hexagonal Li3Sb (P63/mmc): theory against experiment

Volume
- calculated, DFT (r2SCAN): 19.72 Å³/atom
- calculated, BLYP+D3(BJ): 17.19 Å³/atom
- calculated, PBE+D3: 19 Å³/atom
- calculated, DFT (PBE): 19.75 Å³/atom
- calculated, r²SCAN+D4: 18.52 Å³/atom
- calculated, rSCAN: 19.88 Å³/atom
- calculated, hybrid DFT (HSE06): 19.46 Å³/atom
- calculated, DFT (PBEsol): 19.27 Å³/atom
- calculated, AM05: 19.61 Å³/atom
- calculated, MACE-MPA-0+D3(BJ) (machine-learned potential): 18.18 Å³/atom
- calculated, GAM: 21 Å³/atom
- calculated, MS1: 19.48 Å³/atom
- calculated, WC: 19.72 Å³/atom
- calculated, DFT (LDA): 18.45 Å³/atom
- expt.: 19.88 Å³/atom (diffraction)

Band gap
- calculated, PBE0@PBE: 1.53 eV
- calculated, BEEF-vdW: 0.59 eV
- calculated, r²SCAN+D4: 0.00 eV
- calculated, revPBE+D3(BJ): 0.31 eV
- calculated, DFT (PBEsol): 0.39 eV
- calculated, hybrid DFT (HSE06): 0.93 eV
- calculated, PBE+D3: 0.42 eV
- calculated, GW (G₀W₀@PBE): 1.10 eV
- calculated, DD-RSH-CAM: 1.04 eV
- calculated, mBJ: 1.04 eV
- calculated, DFT (LDA): 0.36 eV
- calculated, GW (G₀W₀@r²SCAN): 1.48 eV
- calculated, RPBE+D3: 0.47 eV
- calculated, DFT (PBE): 0.50 eV
- expt.: 1.0 eV (α, Na3As type, thermal gap, approximate)

Density
- calculated, DFT (PBE): 3 g/cm³
- calculated, r²SCAN+D4: 3.2 g/cm³
- calculated, hybrid DFT (HSE06): 3.04 g/cm³
- calculated, DFT (r2SCAN): 3 g/cm³
- calculated, DFT (PBEsol): 3.071 g/cm³
- expt.: 2.98 g/cm³ (α, from unit cell)
- expt.: 2.96 g/cm³ (hexagonal, calculated from crystal structure)

Lattice constant a
- calculated, hybrid DFT (HSE06): 4.656 Å
- calculated, DFT (PBE): 4.679 Å
- calculated, DFT (PBEsol): 4.643 Å
- calculated, DFT (r2SCAN): 4.677 Å
- expt.: 4.71 Å (Na3As type, high-temperature phase)

Lattice constant c
- calculated, DFT (r2SCAN): 8.32 Å
- calculated, hybrid DFT (HSE06): 8.29 Å
- calculated, DFT (PBE): 8.325 Å
- calculated, DFT (PBEsol): 8.258 Å
- expt.: 8.326 Å (α, Na3As type, high-temperature phase, above 923 K)
- expt.: 8.31 Å (Na3As type)